At the rev-vdW-DF2 level, AlIn$_{3}$N$_{3}$Sb [Cm, No. 8] (remark: doubtful: it includes the strain energy of another functional's geometry) shows a ΔE$_{f}$ of -0.05 eV atom⁻¹.
According to r²SCAN, VTa$_{2}$Si$_{2}$ [P4/mbm, No. 127] has a ΔE$_{f}$ of -0.59 eV atom⁻¹.
At the GGA-PBEsol level, Li$_{2}$GeSe$_{3}$ [Imm2, No. 44] shows a ΔE$_{f}$ of -0.75 eV atom⁻¹.
According to GGA-PBEsol, K2LuTlI6 [R3] has a ΔE$_{f}$ of -1.41 eV atom⁻¹.
At the r2SCAN-L level, NbTaN [P31m, No. 157] shows a ΔE$_{f}$ of -1.00 eV atom⁻¹.
According to r²SCAN, ordered PbCdS$_{0.5}$Se$_{1.5}$ [R3m, No. 160] has a ΔE$_{f}$ of -0.67 eV atom⁻¹.
According to BEEF-vdW, InZnSc$_{2}$ [Fm-3m, No. 225] has a ΔE$_{f}$ of -0.38 eV atom⁻¹.
At the HSE level, MoNbAl2 [P4/mmm] (remark: doubtful: it includes the strain energy of another functional's geometry) shows a ΔE$_{f}$ of -0.23 eV atom⁻¹.
According to r2SCAN+D3(BJ)-ATM, V5Cu [Cmmm] has a ΔE$_{f}$ of 0.07 eV atom⁻¹.
According to r²SCAN, TaTiC [Cm] has a ΔE$_{f}$ of -0.68 eV atom⁻¹.
According to HSE, AlMoNb$_{2}$ [Ama2, No. 40] has a ΔE$_{f}$ of -0.24 eV atom⁻¹.
According to HSE, InLuSe$_{2}$ [R3m, No. 160] has a ΔE$_{f}$ of -1.40 eV atom⁻¹.
At the vdW-DF-cx level, ordered BeZn$_{0.5}$Cd$_{0.5}$Se$_{2}$ [Pm, No. 6] (remark: doubtful: it includes the strain energy of another functional's geometry) shows a ΔE$_{f}$ of -0.68 eV atom⁻¹.
According to r²SCAN, ZnMg$_{2}$Si [Amm2, No. 38] has a ΔE$_{f}$ of -0.07 eV atom⁻¹.
According to GGA-PBEsol, MgLa2ZrO6 [C2/m] has a ΔE$_{f}$ of -3.36 eV atom⁻¹.
According to GGA-PBEsol, AuIrSe2 [R-3m] has a ΔE$_{f}$ of -0.15 eV atom⁻¹.
At the r²SCAN level, ordered Hf$_{0.75}$Zr$_{0.25}$S$_{2}$ [P-3m1, No. 164] (remark: doubtful: it includes the strain energy of another functional's geometry) shows a ΔE$_{f}$ of -1.84 eV atom⁻¹.
At the GGA-PBEsol level, Ba4RhAsBr2 [P2/m] shows a ΔE$_{f}$ of -1.34 eV atom⁻¹.
According to SCAN, MgAl2O4 [Imma] (remark: doubtful: it includes the strain energy of another functional's geometry) has a ΔE$_{f}$ of -3.33 eV atom⁻¹. Measurements on MgAl2O4 (Fd-3m) find a formation enthalpy of -2299 kJ/mol (298 K, NIST-JANAF thermochemical tables).
According to GGA-PBEsol, AgPdSr$_{2}$P$_{2}$ [P-6m2, No. 187] has a ΔE$_{f}$ of -0.91 eV atom⁻¹.
According to GGA-PBEsol, SrAlGaS2Se2 [Ama2] has a ΔE$_{f}$ of -1.25 eV atom⁻¹.
At the LDA level, ordered Ta$_{1.5}$Nb$_{0.5}$HfC$_{3}$ [P3m1, No. 156] shows a ΔE$_{f}$ of -0.80 eV atom⁻¹.
According to GGA-PBEsol, ordered Ba$_{0.5}$Ca$_{0.5}$PAs [P-1, No. 2] has a ΔE$_{f}$ of -0.72 eV atom⁻¹.
According to HSE, Co$_{3}$Ni$_{2}$ [I4/mmm, No. 139] (remark: doubtful: it includes the strain energy of another functional's geometry) has a ΔE$_{f}$ of -0.04 eV atom⁻¹.